With HSE06, we obtain for tetragonal dichromium boride (-2% biaxial strain in the (001) plane) an atomic volume of 8.8 Å^3/atom. In the lab, unstrained Cr2B (I4/mcm) shows a volume of 9.67 Å³/atom (diffraction). With GFN1-xTB (tight binding), we obtain for InAl2As3 [Imm2] (+2% uniaxial strain along [001]) an atomic volume of 22.9 Å^3/atom. With r2SCAN, we obtain for rhombohedral GeSi$_{12}$C [R3m] (+1% biaxial strain in the (0001) plane) an atomic volume of 19.2 Å^3/atom. Calculations on Zn4AlGaO7 [P63/mmc] with MACE-MPA-0+D3(BJ) (machine-learned potential) yield an atomic volume of 11.2 Å^3/atom. Calculations on rhombohedral intermetallic CrFe$_{5}$Ni [R3m] with PBEsol yield an atomic volume of 10.3 Å^3/atom. With r²SCAN+SOC, we obtain for trigonal tantalum hafnium nitride (TaHf$_{7}$N$_{4}$) [P3m1] an atomic volume of 15.1 Å^3/atom. Calculations on orthorhombic intermetallic Mg$_{5}$Ir$_{6}$Al [Immm] with HSE06 yield an atomic volume of 14.4 Å^3/atom. Calculations on tetragonal intermetallic Zr$_{2}$HgAl [I4/mmm] with r2SCAN yield an atomic volume of 20.2 Å^3/atom. With r2SCAN, we obtain for ZrGeO4 [P4/nbm] an atomic volume of 10.3 Å^3/atom. As measured, ZrGeO4 (I41/a) has a volume of 10.41 Å³/atom (diffraction). With r2SCAN, we obtain for orthorhombic LaZrNO$_{2}$ [Imma] an atomic volume of 14.1 Å^3/atom. With r²SCAN+rVV10, we obtain for orthorhombic C$_{2}$H$_{6}$Cl$_{5}$TaTe [Cmc2$_{1}$] an atomic volume of 17.3 Å^3/atom. As measured, C2H6Cl5TaTe (Cmc21) has a volume of 17.25 Å³/atom (100 K, diffraction). Calculations on tetragonal cesium sodium sulfide (CsNa$_{3}$S$_{2}$) [P-4m2] with SevenNet-0 (machine-learned potential) yield an atomic volume of 29.9 Å^3/atom.